DFT results

W9Ir9B2 (Imm2)
functional: PBE
computed bandgap energy: 0.00 eV

rhombohedral silver bismuth diselenide (R-3m)
functional: HSEsol
computed bandgap energy: 0.62 eV
lab value: AgBiSe2 (P-3m1): band gap = 0.6 eV (at an unstated temperature)

BaSrBiScO6 (F-43m)
functional: HSE06
computed bandgap energy: 3.65 eV

orthorhombic boron fluoride oxide (Pna21)
functional: r2SCAN+D4
computed bandgap energy: 7.69 eV

tetragonal ScTi4PdBi2 (I4/mcm)
functional: PBE
computed bandgap energy: 0.00 eV

hexagonal BaIn2Sb2 (P63/mmc)
functional: HSE06
computed bandgap energy: 0.00 eV

Cs2MgSn4 (F-43m)
functional: HSE06
computed bandgap energy: 1.13 eV

hexagonal LaY2B6 (P6/mmm)
functional: r²SCAN
computed bandgap energy: 0.00 eV

CsY2AsS2 (P-3m1)
functional: HSE06
computed bandgap energy: 1.27 eV

rhombohedral BaGeBr6 (R-3)
functional: HSE06
computed bandgap energy: 1.84 eV

trigonal LiTl2CrCl6 (P-3m1)
functional: r2SCAN+U
computed bandgap energy: 2.92 eV

monoclinic NbTeI3 (P2/c)
functional: HSE06
computed bandgap energy: 1.22 eV